Y4N2Po3 (space group #12) / r2SCAN / formation energy per atom: -1.59 eV per atom
K3LuF6 (space group #206) / r2SCAN / atomic volume: 19.5 Å3/atom
lithium metaaluminate (space group #59) / r2SCAN / D_calc: 3.42 g/cc / formation energy with respect to competing phases: 30 meV per atom / cohesive energy per atom: 5.65 eV per atom; vs measured: LiAlO2 (γ, P41212): density = 2.55 g/cm³
NiZr4Te8 (space group #164) / r2SCAN / modulus of rigidity: 29 GPa / modulus of elasticity: 71 GPa
CaGeSCl (space group #164) / r2SCAN / magnetic moment per atom: 0.00 μB per atom
Nb3W2SiB2 (space group Fmm2) / r2SCAN / modulus of rigidity: 178 GPa / modulus of elasticity: 437 GPa
TaNbAuN (space group #63), (150) surface plane / r2SCAN / surface energy σ: 1.82 J/m^2
KTi3ON3 (space group P4/nmm) / r2SCAN / ⟨γ⟩_Wulff: 0.56 J/m^2 / Wulff area fraction of the main facet family: 61 % / ECS flatness: 3.69 / elongation of the equilibrium morphology: 1 / sphericity of the equilibrium crystal shape: 0.69 / energy of formation for a particle 5 nanometres in size: -1.826 eV per atom
Ti3CuAu2 (space group #51), (100) surface plane / r2SCAN / surface energy σ: 1.70 J/m^2
CaF2 (space group Pnma) / r²SCAN+rVV10 / atomic volume: 12.1 Å3/atom; vs measured: CaF2 (Fm-3m): volume = 13.58 Å³/atom (diffraction)
HfPo2O6 (space group #136) / r2SCAN / magnetic moment per atom: 0.00 μB per atom
MnIrSn (space group #216) / r2SCAN / magnetic moment per atom: 0.00 μB per atom
SrNd3Os4Si12 (space group Imm2), (211) surface / r2SCAN / surface energy σ: 1.48 J/m^2
YFeNi4 (space group #65), H at an interstitial site / r2SCAN (remark: in a cell of 12 atoms) / binding energy for single-H insertion: 0.09 eV / relaxation volume Ω_rel of an interstitial hydrogen atom: 2.9 Å^3
In4GaTe5 (space group #8) / r²SCAN+rVV10 / bulk modulus K: 23 GPa
CsCdHfPSe2 (space group #63) / DD-r²SCANH with spin-orbit coupling / difference between the lowest direct and fundamental band gaps (E_dir − Eg) in DD-r2SCANH: 0.05 eV
mullite-type Bi2Al4O9 / PBEsol / bulk modulus K: 113 GPa; vs measured: bulk modulus = 122 GPa (synchrotron powder XRD in diamond anvil cell)
CuHf3V8O24 (space group P-1) / HSE06 / atomic volume: 13.1 Å3/atom
Zr3ZnO (space group Cmcm) / r2SCAN / magnetic moment per atom: 0.00 μB per atom
chalcopyrite InGaAs2, (110) surface plane / r2SCAN / surface energy σ: 0.63 J/m^2
Ba4Sb6O19 (space group #201) / r2SCAN / bulk modulus K: 114 GPa
CaAlSnN3 (space group Pmc21), start: r²SCAN / GW (G₀W₀@r²SCAN) / computed E_gap: 2.96 eV
CsGaH3 (space group C2/m) / r2SCAN / D_calc: 3.05 g/cc / cohesive energy per atom: 2.38 eV per atom
Ac3FeAl2O9 (space group #164) / HSE06 / magnetic moment per atom: 0.00 μB per atom
carborundum (space group #187) / HSE06 / computed direct band gap: 2.91 eV; vs measured: SiC (cubic, F-43m): smallest direct gap = 6.0 eV (300 K)
Sr3Cu2F12 (space group #230) / r²SCAN, for its lowest face / surface energy: 0.47 J/m^2 / ionization potential of the surface: 8.12 eV
BiMg2FeO6 (space group R3) / HSE06 / formation energy per atom: -1.81 eV per atom
SrBi2Se4 (space group Pnma) / r²SCAN+rVV10 / atomic volume: 29.2 Å3/atom
HfTi2SiC2 (space group #194) / r2SCAN / formation energy per atom: -0.92 eV per atom
CuGa2O2(PO4) (space group #15) / an optimally tuned hybrid with spin-orbit coupling / computed E_gap: 5.15 eV
barium metagermanate (space group #63) / r2SCAN / D_calc: 4.68 g/cc / formation energy with respect to competing phases: -32 meV per atom / cohesive energy per atom: 5.39 eV per atom; vs measured: BaGeO3 (hexagonal): density = 4.73 g/cm³
boron fluoride oxide (space group #29) / r2SCAN / atomic volume: 9.6 Å3/atom